Compound; Space group; System; Theory; V/N [Å^3/atom]; experimental value
alpha-sodium disulfide; P-62m; biaxially strained by +0.8% in the (0001) plane; PBE; 23; unstrained NaS (R-3m): volume 26.23 Å³/atom (diffraction)
InGa3Al2N6; P3m1; biaxially strained by +0.75% in the (0001) plane; PBE; 12; -
rock-salt indium nitride; Fm-3m; -; r2SCAN; 13; InN (P63mc): volume 15.39 Å³/atom (diffraction)
Ga5AlN5P; P3m1; biaxially strained by +4.5% in the (0001) plane; PBE+D3; 14; -
InGaPAs; Cm; -; PBEsol+D3; 24; -
In3AlN4; R3m; biaxially strained by -1% in the (10-10) plane; GFN1-xTB (tight binding); 16; -
Be3C2Ge; P63/mmc; -; PBEsol; 9; -
L10 NiFe; P4/mmm; -; r2SCAN; 11; volume 11.49 Å³/atom (diffraction)
Ti2WAl9; P4/mmm; -; EAM (force field); 17; -
Nb2CN; P3m1; -; PET-OMat-S (machine-learned potential); 11; -
Ga3SbN4; P-43m; -; PET-OMat-S (machine-learned potential); 14; -
Hf3S2Se3Te; P3m1; biaxially strained by +1.2% in the (0001) plane; PBE+D3(BJ); 24; -